Formula & Symmetry & System & Method & Remark & Result & measured \\
\hline
europium cobalt germanide EuCoGe3 & I4mm, #107 & Al_Ge defect (6-fold site), substituted fraction x = 1/15 & DFT (PBEsol) & - & DOS within ~0.4 eV of EF 1.452 states/eV per atom; spin polarization near the Fermi level 72.43 %; total spin magnetic moment of the cell 33.39 μ_B; largest on-site spin moment 6.644 μ_B & - \\
ZrTiCN & R3m, #160 & Se_N defect, substituted fraction x = 1/7 & BLYP & - & DOS within ~0.4 eV of EF 0.330 states/eV per atom & - \\
Nb3Ti3GeSi2 & P-62m, #189 & - & MACE-MPA-0 (machine-learned potential) & without LO-TO splitting & highest optical phonon frequency at Γ 390 cm^-1 & - \\
hafnium palladium silicide HfPdSi & P-62m, #189 & (10-10) face, 18.9 Å thick film & DFT (PBEsol) & - & surface energy σ 2.17 J m-2 & - \\
AlNb4GeC2 & P-6m2, #187 & neutral Nb_Ge defect, 32-atom simulation cell, with respect to the elemental phases & BEEF-vdW & doubtful: it includes the strain energy of another functional's geometry & energy of formation 1.71 eV & - \\
Pt-Pd-Zn compound Pt2Pd3Zn2 & C2/m, #12 & - & mBEEF & - & DOS within ~0.2 eV of EF 0.621 states/eV per atom & - \\
Sc-Ir-Rh compound Sc4Ir2Rh & R-3m, #166 & (0001) face, 21.9 Å thick film & DFT (r2SCAN) & - & mean NN distance 2.728 Å; distance between the top and bottom atomic planes of the slab 20.14 Å; minimum distance between any two atoms 2.684 Å & - \\
Ti-Ag-Al compound Ti2AgAl3 & R-3m, #166 & Si_Al defect, substituted fraction x = 1/12 & DFT (r2SCAN) & doubtful & total spin magnetic moment of the cell 6.001 μ_B & - \\
tetratantalum hafnium pentacarbide & I4/m, #87 & B_C defect (next to 2 Hf and 4 Ta), substituted fraction x = 1/15 & WC & - & DOS within ~0.4 eV of EF 0.296 states/eV per atom & - \\
Sr-Zn-Ga compound SrZnGa & P63/mmc, #194 & (11-20) face, 9.1 Å thick film & hybrid DFT (HSE06) & doubtful: it includes the strain energy of another functional's geometry & surface energy σ 0.87 J m-2 & - \\
tantalum(IV) chloride & C2/m, #12 & neutral Ta_i defect, 40-atom simulation cell & HSE06+D3(BJ) & - & total spin magnetic moment of the cell 1 μ_B & - \\
ZnBaS2O8 & P-3, #147 & neutral v_S defect, 36-atom simulation cell & hybrid DFT (HSE06) & - & average nearest-neighbor outward relaxation at the defect site -0.211 Å; greatest distance moved by any host atom 0.295 Å & - \\
Sc6RuP2 & P-62m & - & MGGAC & - & DOS within ~0.2 eV of EF 1.105 states/eV per atom & - \\
potassium strontium tin bromide K2SrSnBr6 & R3, #146 & Te_Br defect (site 2 of 2), 8.33% Te substitution & PBEsol+D3(BJ) & - & theoretical maximum bandgap in the neighbourhood of the Fermi energy 2.535 eV; theoretical E_gap (HOMO-LUMO) 0.164 eV & - \\
Sr3V2O8 & R-3m & Sn substituting for V, 12.5% Sn & hybrid DFT (HSE06) & doubtful: the cells may be in different spin or electronic states, so their differences needn't come from the stated change & theoretical maximum bandgap in the neighbourhood of the Fermi energy 4.146 eV & undoped Sr3V2O8 (R-3m): band gap 3.45 eV (powder, 295 K, UV-visible diffuse reflectance) \\
YB2C2 & I4/mcm, #140 & - & hybrid DFT (HSE06) & doubtful: it includes the strain energy of another functional's geometry & formation energy from the elements -0.51 eV per atom & - \\